Computed values

Crystal	Space group	System	measured	Theory	Remark	Highest zone-center phonon [cm⁻¹]
ScHf2N3	P-3m1	-	-	PET-MAD-S 1.6 (machine-learned potential)	without LO-TO splitting	518
LiCu2SbS4	I-42m	-	-	SevenNet-0 (machine-learned potential)	without LO-TO splitting	331
Ru3AlNi2	P3m1	-	-	DFT (r2SCAN)	without LO-TO splitting	375
ScTaIr2	Cmmm	-	-	DFT (PBEsol)	without LO-TO splitting	279
Pb2Zn3Se4Te	R3m	-	-	SevenNet-0 (machine-learned potential)	without LO-TO splitting	191
KInS2	R-3m	-	-	SOGGA	without LO-TO splitting	284
YZr2Rh3	P4/mmm	-	-	PET-OMAD-S (machine-learned potential)	without LO-TO splitting	209
MgMoO4	C2/c	-	-	DFT (r2SCAN)	without LO-TO splitting	887
C16 Zr2Ni	I4/mcm	-	-	DFT (r2SCAN)	without LO-TO splitting	208
MgAg2SiS4	I-42m	at 1 GPa	-	DFT (PBEsol)	without LO-TO splitting	503
AgCu2Al4	Cmmm	-	-	PET-OMat-S (machine-learned potential)	without LO-TO splitting	324
MgLa2Zn	P4/mmm	-	-	vdW-DF2	without LO-TO splitting	179
rock salt gallium(II) telluride	Fm-3m	+2.25% biaxial strain in the (001) plane	unstrained GaTe (monoclinic layered, C2/m): highest zone-centre phonon = 280 cm⁻¹ (300 K, Raman spectroscopy)	DFT (PBEsol)	without LO-TO splitting	123
MoRuNi2	Pmm2	-	-	MACE-MPA-0 (machine-learned potential)	without LO-TO splitting	199
Zn2Si	Fm-3m	+1% biaxial strain in the (001) plane	-	DFT (r2SCAN)	without LO-TO splitting	239
TaCo2B4	Immm	-	-	DFT (PBEsol)	without LO-TO splitting	823
Sc2CSb	P6_3/mmc	-	-	DFT (PBEsol)	without LO-TO splitting	533
SC16 aluminum arsenide	-	on the lattice of GaAs	unstrained AlAs (zinc blende, F-43m): highest zone-centre phonon = 363 cm⁻¹ (Raman)	GAM	without LO-TO splitting	333
LiIn2SbTe2	I-4m2	-1.5% biaxial strain in the (110) plane	-	PET-OMAD-S (machine-learned potential)	without LO-TO splitting	347
Al3AsSb2	P6_3mc	-	-	DFT (r2SCAN)	without LO-TO splitting	367
K2NaH2F	Cm	+2.4% biaxial strain in the (001) plane	-	DFT (PBEsol)	without LO-TO splitting	875
In2BAs2Sb	Imm2	-	-	PET-OMat-S+D3(BJ) (machine-learned potential)	without LO-TO splitting	585
Sn2Ge3S2Te3	Cm	+1% uniaxial strain along [100], other dimensions held	-	hybrid DFT (HSE06)	without LO-TO splitting	255
SnSi3	Pmmn	-	-	AM05	without LO-TO splitting	490
Be2Zn2TeSe3	Pm	+2% biaxial strain in the (100) plane, other dimensions held	-	DFT (PBEsol)	without LO-TO splitting	480
zinc-blende BeS	F-43m	-1.5% biaxial strain in the (001) plane	-	DFT (PBEsol)	without LO-TO splitting	593
Pt3Cd	Pm-3m	+0.8% biaxial strain in the (001) plane	-	DFT (r2SCAN)	without LO-TO splitting	187
ScTeSe	Cm	-	-	DFT (PBEsol)	without LO-TO splitting	245
TaAuAg	P4/nmm	-	-	DFT (PBEsol)	without LO-TO splitting	192
Ti2Al	P6_3/mmc	-	-	DFT (r2SCAN)	without LO-TO splitting	364
rhombohedral barium bismuthate	-	-	BaBiO3 (breathing-distorted perovskite, C2/m): highest zone-centre phonon = 565 cm⁻¹ (Raman scattering)	PET-OMAD-S (machine-learned potential)	doubtful: the cell's symmetry or starting geometry may have kept it from a lower structure; without LO-TO splitting	481
Mn2GeS4	I-42m	on the lattice of Mn2GeSe4	-	SevenNet-l3i5 (machine-learned potential)	doubtful: it relaxed to a cell whose proportions differ from the given one's by over 8%; without LO-TO splitting	337